Calculated properties

With DFT-PBEsol, we obtain for TiTa2AlCo8 (space group P3m1) a cell volume per atom of 12 Å3/atom.
Calculations on PbGeSi14 (space group P-42m) with AM05 yield a cell volume per atom of 21 Å3/atom.
Calculations on IrAl5 (space group R-3c) with MACE-MPA-0 (machine-learned potential) yield a cell volume per atom of 15 Å3/atom.
Calculations on InGa3O6 (space group Cm) (+1% biaxial strain in the (010) plane) with DFT-PBEsol yield a cell volume per atom of 12 Å3/atom.
With DFT-PBEsol, we obtain for WMo2Al (space group Ama2) a cell volume per atom of 15 Å3/atom.
With rev-vdW-DF2, we obtain for Au2PbSnS5 (space group P3m1) a cell volume per atom of 21 Å3/atom.
Calculations on Ba2ZrTiO6 (space group P4mm) (under uniaxial strain of -1% in the [100] direction) with rigid-ion Morse (force field) yield a cell volume per atom of 14 Å3/atom.
With SevenNet-0 (machine-learned potential), we obtain for Fe5CoPtMn (space group P4/mmm) a cell volume per atom of 12 Å3/atom.
Calculations on PtPd2NiSi4 (space group Pm) (-2% (010) biaxial strain) with DFT-PBEsol yield a cell volume per atom of 14 Å3/atom.
Calculations on Ce3Tl (space group Pm-3m) with SevenNet-0 (machine-learned potential) yield a cell volume per atom of 28 Å3/atom.
With SevenNet-l3i5 (machine-learned potential), we obtain for Na2KS3 (space group Amm2) a cell volume per atom of 26 Å3/atom.
With PET-OMAD-S (machine-learned potential), we obtain for 14H-carborundum (space group P3m1) a cell volume per atom of 10 Å3/atom. When SiC (P3m1) is measured, the volume is 10.35 Å³/atom (diffraction).